Computed values

With r2SCAN+SOC, we obtain for Ti3TaZn2 (space group P-3m1, trigonal) (on the lattice of Ti3TaSn2) a mean density of states in a window of roughly ±0.2 eV centred on E_F of 1.337 states/eV per atom. With MACE-MPA-0 (machine-learned potential), we obtain for SnGe4Si (space group Imm2, orthorhombic) (at 1.5 GPa) a lowest Γ-point phonon frequency excluding acoustic modes (imaginary reported as negative) of 68.67 cm-1. With r2SCAN, we obtain for Na2GeBr2Cl2 (space group Cmmm) (+3% uniaxial strain along [010], other dimensions held) a nearest-neighbor distance averaged over all atoms of 2.777 angstrom, a minimum distance from Br to its nearest neighbors of 2.815 angstrom and a maximum first-shell bond length around bromine of 3.063 angstrom. Calculations on BaSi6N8O (space group Imm2, orthorhombic) (-3.6% biaxial strain in the (001) plane) with r2SCAN yield a lattice constant a of 7.828 angstrom, a b-axis length of 9.366 angstrom, a c of 4.916 angstrom, a mass density of 3.998 g/cm^3, a nearest-neighbor distance averaged over all atoms of 1.726 angstrom and a minimum distance from Ba to its nearest neighbors of 2.798 angstrom. As measured, BaSi6N8O (Imm2) has a = 8.063, b = 9.665, c = 4.831 Å (X-ray diffraction, on the paper's own axes). With mBEEF, we obtain for NaLiAl2Te4 (space group I-4) a volume per atom of 32.3 A^3/atom. Calculations on ZrRuIrSi2 (space group I-4m2, tetragonal) with SevenNet-0 (machine-learned potential) yield a K_0 of 183 GPa. Calculations on Al2PSb (space group R3m, rhombohedral) (at 1 GPa) with LDA yield a calculated band-gap energy of 0.21 eV. With r2SCAN+SOC, we obtain for Ti6InGa (space group P-6m2, hexagonal) a heat of formation of -0.26 eV per atom.